{"formula": "Zr2S2SeTe", "sg": "Cm, #8", "xc": "rVV10", "remark": "doubtful: it relaxed to a cell whose proportions differ from the given one's by over 8%", "volume [Å³/atom]": 25.9}
{"formula": "ordered Mg0.25Hg0.75O", "sg": "P-43m, #215", "xc": "GAM", "volume [Å³/atom]": 17.3}
{"formula": "PbSiGe4", "sg": "Cc, #9", "xc": "DFT-PBEsol", "volume [Å³/atom]": 24.7}
{"formula": "LiLa2CuO2S2", "sg": "P-4m2, #115", "case": "+1.6% biaxial strain in the (100) plane", "xc": "DFT-r2SCAN", "volume [Å³/atom]": 17.5}
{"formula": "CaZnSi2N4", "sg": "I-4, #82", "xc": "DFT-r2SCAN", "volume [Å³/atom]": 11.2}
{"formula": "2H-WS2", "sg": "P63/mmc", "case": "+2.25% uniaxial strain along [11-20]", "measured": "unstrained WS2 (P63/mmc): volume = 17.68 Å³/atom (diffraction)", "xc": "GFN1-xTB (tight binding)", "volume [Å³/atom]": 17.3}
{"formula": "Zr3Ti3Ge2As", "sg": "P-62m, #189", "xc": "MACE-MPA-0 (machine-learned potential)", "volume [Å³/atom]": 17.8}
{"formula": "Si3Se4", "sg": "Pbam, #55", "case": "+1.6% uniaxial strain along [010]", "xc": "DFT-PBEsol", "remark": "doubtful: it relaxed to a cell whose proportions differ from the given one's by over 8%", "volume [Å³/atom]": 20.7}